DFT results

Calculations on a neutral Nb-on-Hf antisite (site 2 of 2) in Hf5NbN6 (R32) (48-atom cell) with HSE06 yield a N(E) within ~0.4 eV of E_F of 0.241 states/eV per atom.

Calculations on the (001) surface of ZnVO3 (Pnma) (10.1 Å film) with r2SCAN yield a specific surface energy of 1.12 J/m².

With PBEsol, we obtain for MgHoSn (I4/mmm) a spin polarization near the Fermi level of -83.86 % and a highest spin moment of any atom of 3.638 μB. As measured, MgHoSn (I4/mmm) has an ordered moment of 9.86 μB (for Ho, 2 K, neutron powder diffraction).

Calculations on the (1 1 0) facet of MgSc2Zn (P4/mmm, tetragonal) (film 4.7 angstroms in thickness) with r2SCAN yield a ⟨d_NN⟩ of 2.845 Å, a z_max − z_min of the slab's atomic positions of 2.664 Å and a minimum atomic pair distance r_min of 2.794 Å.

With r2SCAN, we obtain for In4NP3 (Amm2, orthorhombic) a calculated gap between the highest occupied and lowest unoccupied levels of 0.000 eV.

With r2SCAN, we obtain for a neutral native In interstitial (In_i) in In3Ga3AlSb7 (P1, triclinic) (28-atom cell, μ_i = μ_i(pure element)) (remark: doubtful) a formation energy E_f of 1.94 eV.

Calculations on the neutral Pd vacancy (V_Pd) (14-fold site) in YPd8Cu4 (C2/m, monoclinic) (26-atom cell, μ_i = μ_i(pure element)) with HSE06 (remark: doubtful: it includes the strain energy of another functional's geometry) yield a formation energy E_f of 1.50 eV.

Calculations on BeZn3S2Se2 (R3m, rhombohedral) with HSE06 yield a formation energy per atom of -0.93 eV/atom.